Calculated properties

formula; space group; theory; volume [Å3/atom]; observed
CuGa2AsTe2; I-4m2; r²SCAN+rVV10; 25.4; -
TlScCr2O8; C2/m; r²SCAN+U; 16.7; -
CaCuSb; P63/mmc; rev-vdW-DF2; 23.0; volume 23.29 Å³/atom (diffraction)
LaYTe3; Cmcm; r2SCAN meta-GGA; 34.2; -
AgAl3As2Te2; P-4m2; r²SCANh; 26.5; -
Y3Pd2; R-3; r²SCAN+rVV10; 24.2; -
pilsenite (Bi4Te3); R-3m; optB86b-vdW; 34.6; volume 34.22 Å³/atom (diffraction)
LaMnN3; C2/m; r2SCAN meta-GGA; 14.2; -
Pd5SbP; P4/mmm; r2SCAN meta-GGA; 15.8; -
Sb2TeBr; R-3m; HSEsol; 32.4; -
Rb3MnH5; I4/mcm; r2SCAN meta-GGA; 20.9; -
SrLaCd; I4/mmm; r2SCAN meta-GGA; 37.8; -
Cd2SnSe4; I-4; r²SCAN+rVV10; 28.2; -
ScZrN2; R-3m; r2SCAN meta-GGA; 11.7; -
NbBr4 (niobium tetrabromide); C2/m; r²SCAN+rVV10; 28.8; volume 28.93 Å³/atom (298 K, diffraction)
Ho3ScO6; Ia-3; r2SCAN meta-GGA; 13.9; -